DFT results

compound	symmetry	system	method	volume [Å³ per atom]	experimental value
Ba3NPo	Pm-3m	-	r2SCAN+rVV10	33.4	-
Mo5B2As	I4/mcm	-	r2SCAN+rVV10	12.7	-
SnCaSe2	R-3m	-	r2SCAN	27.1	-
La4Ba3O9	R3	-	r2SCAN	19.8	-
Pt2Pr2Ca	R-3	-	r2SCAN	26.3	-
2H-CuInO2	P63/mmc	-	r2SCAN	13.7	CuInO2 (R-3m): volume 13.60 Å³/atom (diffraction)
Bi3LaCa3	R3c	-	r2SCAN+rVV10	32.5	-
TmS2	P21/c	-	r2SCAN	19.4	-
La2PO2	P-1	-	r2SCAN	21.8	-
Al3GaP2Se2	R3m	-	optB86b-vdW	22.9	-
Pt3CuB	Pm-3m	-	r2SCAN	14.0	-
Ba2Na5Sb3	I4/mmm	-	r2SCAN	31.7	-
Rh5ScCsAs2	P4/mmm	-	PBE	20.4	-
TiYLiO4	P-421m	-	r2SCAN+rVV10	11.3	-
ThRhSbP	P4/nmm	-	PBEsol	20.6	-
UAu2Pb	P4/mmm	-	r2SCAN	23.6	-
TlBi2CuSe4	R3m	-	r2SCAN	27.5	-
AgYO2	R-3m	-	HSE06	16.5	-
Lu3CaO2N2	P4/mmm	-	PBE	13.4	-
TaCuO3	R-3c	-	r2SCAN+rVV10	10.9	-
Na3VO4	Pnma	no spin	r2SCAN	12.3	-
Zn2Ni3Sr	Cmmm	-	r2SCAN	15.4	-
low clinoenstatite MgSiO3	-	-	r2SCAN	10.4	volume 10.45 Å³/atom (diffraction)
BiCa2TlO6	R3	-	r2SCAN	14.3	-
In2PdLa	Cmcm	-	r2SCAN	23.9	volume 23.24 Å³/atom (diffraction)
CdNaF3	R3c	-	r2SCAN	14.2	-
GaNbO4	C2/m	-	r2SCAN+D4	12.4	GaNbO4 (C2): volume 12.59 Å³/atom (diffraction)
RhAc	Pm-3m	-	r2SCAN+rVV10	24.9	-
CdLaI	R-3m	-	r2SCAN+rVV10	36.1	-
KRu2As2	I4/mmm	-	r2SCAN+rVV10	21.0	-
Sn2Ga2Pd3Mg2	P3m1	-	LDA	18.9	-
AuSe	P2/m	-	r2SCAN+D4	26.9	AuSe (C2/m): volume 23.02 Å³/atom (diffraction)